First-principles data

PET-OMat-S (machine-learned potential) run on In2Ga2AlN5 (I-4m2) finished: ΔE_f = -0.43 eV per atom
SOGGA run on Bi4S4ICl3 (P3m1) (remark: doubtful: it includes the strain energy of another functional's geometry) finished: ΔE_f = -0.61 eV per atom
GAM run on Cs2KMoBrF5 (I4mm) finished: average volume per atom = 25.0 Å^3/atom
r2SCAN run on NbAlN2 (I41/amd) finished: unit-cell parameter a = 4.304 angstrom, c lattice constant = 8.379 angstrom, mass per unit volume = 6.329 g cm⁻³, average nearest-neighbour interatomic distance = 1.985 angstrom
HISS run on MnFeB2 (Amm2), (001)-plane biaxial strain: +4.5% finished: calculated energy gap = 0.00 eV
r2SCAN+D3(BJ) run on InNbO4 (Pnc2), +2.4% biaxial strain in the (001) plane, other dimensions held (remark: without LO-TO splitting) finished: highest-frequency Γ mode without LO–TO splitting = 808 cm-1 [measured: unstrained InNbO4 (P2/c): highest zone-centre phonon 817 cm⁻¹ (powder, Raman spectroscopy)]
HSE12s run on MnGaGe (Fmmm) (remark: doubtful) finished: average volume per atom = 18.3 Å^3/atom
EAM (force field) run on Ni7Al (I4/mmm) finished: average volume per atom = 11.0 Å^3/atom
MS-PBEl run on dinickel germanide (Ni2Ge) (P63/mmc), (0001)-plane biaxial strain: +2% finished: average volume per atom = 11.8 Å^3/atom
r2SCAN-L run on Ta3Rh (Pm-3n) finished: D(E) averaged from about 0.2 eV below to about 0.2 eV above E_F = 0.485 states/eV per atom
PBEsol run on HgZnCdSe3 (Cc), +2% uniaxial strain along [010] finished: lowest zone-center optical phonon frequency (negative if imaginary) = 27.52 cm-1
r2SCANh run on SnSi2 (Imm2) finished: calculated lowest direct band-gap energy E_dir = 1.292 eV
r2SCAN run on Pb4MgSe4Te (Imm2), lattice fixed to that of Hg4MgSe4Te finished: average nearest-neighbour interatomic distance = 2.650 angstrom, average nearest-neighbor distance at the 4-coordinate Pb site = 2.760 angstrom
rVV10 run on POFCl2 (P21/c), at 2 GPa finished: lowest zone-center optical phonon frequency (negative if imaginary) = 33.16 cm-1
AM05 run on Ba2TiZrO6 (Amm2) (remark: doubtful: it includes the strain energy of another functional's geometry) finished: ΔE_f = -3.32 eV per atom
PET-OMAD-S (machine-learned potential) run on Y2SSe2 (Immm), ε_biax = +3% in the (100) plane, all other strains zero finished: strain energy E_s = 17.88 meV/atom, mean in-plane stress σ_∥ (positive = tensile) = 3.224 GPa
r2SCAN+D3(BJ) run on ordered P2Se0.5S0.5 (P-1) finished: ΔE_f = -0.06 eV per atom
PET-OMAD-S (machine-learned potential) run on Sr3CaSe4 (Pm-3m) finished: average volume per atom = 28.7 Å^3/atom
r2SCAN+SOC run on CaCuAl (P-62m) finished: average volume per atom = 19.8 Å^3/atom
PBEsol run on InGa3AlP5 (Cm) finished: calculated energy gap = 1.35 eV
MN15 run on h-BN (P63/mmc), -2.4% biaxial strain in the (0001) plane finished: calculated energy gap = 7.13 eV [measured: unstrained BN (hexagonal, P63/mmc): band gap 6.4 eV (approximate)]
r2SCAN run on NbWB (Cmcm) finished: ΔE_f = -0.56 eV per atom
r2SCAN run on beta-Ga2O3 (C2/m), -2.4% uniaxial strain along [100] finished: calculated lowest direct band-gap energy E_dir = 3.043 eV [measured: unstrained Ga2O3 (β, monoclinic, C2/m): smallest direct gap 4.76 eV]
r2SCAN run on InGaBAs3 (Cm), on the lattice of InGaBP3 finished: calculated lowest direct band-gap energy E_dir = 0.682 eV